DFT results

W6CoMn2Ni3 in P4mm / PET-OMat-S (machine-learned potential) / formation energy per atom 0.1 eV/atom
Pb2ZnHgTe4 in Cmmm / vdW-DF-C09 (remark: doubtful: it includes the strain energy of another functional's geometry) / formation energy per atom -0.2 eV/atom
Ag2In in C2/m, no. 12 / MACE-MPA-0 (machine-learned potential) / formation energy per atom 0.0 eV/atom
Sc3Hf2TaIr6 in Cmmm, no. 65 / MACE-MPA-0 (machine-learned potential) / formation energy per atom -0.9 eV/atom
Rb2NbO3F in I4mm, no. 107 / RPA@r2SCAN / formation energy per atom -2.7 eV/atom
Hf10PdPt in C2/m, no. 12 / TM / formation energy per atom -0.2 eV/atom
Ag2CuAu2 in I4mm, no. 107 / AM05 / formation energy per atom 0.0 eV/atom
In2AlP2As in Cm / optB88-vdW (remark: doubtful: it includes the strain energy of another functional's geometry) / formation energy per atom -0.4 eV/atom
Ni4S in P-42_1c, no. 114 / SevenNet-l3i5 (machine-learned potential) / formation energy per atom -0.1 eV/atom
B4NP2As in P3m1 / TPSS / formation energy per atom -0.1 eV/atom
ordered In0.5Sc0.5N in P3m1, no. 156 / hybrid DFT (HSE06) / formation energy per atom -0.9 eV/atom
Mn3Sn in Pm-3n, no. 223 / DFT (LDA) (remark: not the ground state; doubtful: it includes the strain energy of another functional's geometry) / formation energy per atom 0.5 eV/atom
RuPt4NiGe4 in Amm2, no. 38 / PET-OMat-S (machine-learned potential) / formation energy per atom -0.3 eV/atom
ScHfIrCo in F-43m / MS-PBEl (remark: doubtful: it includes the strain energy of another functional's geometry) / formation energy per atom -0.8 eV/atom
Cr3N2 in R-3c, no. 167 / RPA@r2SCAN (remark: doubtful: it includes the strain energy of another functional's geometry) / formation energy per atom -0.4 eV/atom
Mg4HfTiO8 in P-1 / MACE-MPA-0 (machine-learned potential) / formation energy per atom -3.0 eV/atom
L21 TaCo2Al / DFT-PBEsol / formation energy per atom -0.5 eV/atom
NbW2Se4Te2 in P3m1 / hybrid DFT (HSE06) (remark: doubtful: it includes the strain energy of another functional's geometry) / formation energy per atom -0.5 eV/atom
CdTaNO2 in P4mm / hybrid DFT (HSE06) / formation energy per atom -1.5 eV/atom
NbNi in P4/mmm, no. 123 / MACE-MPA-0 (machine-learned potential) / formation energy per atom -0.1 eV/atom [measured: Nb6.5Ni6.5 (alloy, R-3m): formation enthalpy -293.8 kJ/mol (calorimetry)]
SiSSe in Ima2, no. 46 / r2SCAN+rVV10 / formation energy per atom -0.6 eV/atom
HfTi2Ga4 in Immm, no. 71 / BLYP (remark: doubtful: it includes the strain energy of another functional's geometry) / formation energy per atom -0.2 eV/atom
SbN2F5 in Immm, no. 71 / PET-MAD-S 1.6+D3(BJ) (machine-learned potential) / formation energy per atom -1.8 eV/atom
Pb3STe2 in P-3m1 / hybrid DFT (HSE06) / formation energy per atom -0.5 eV/atom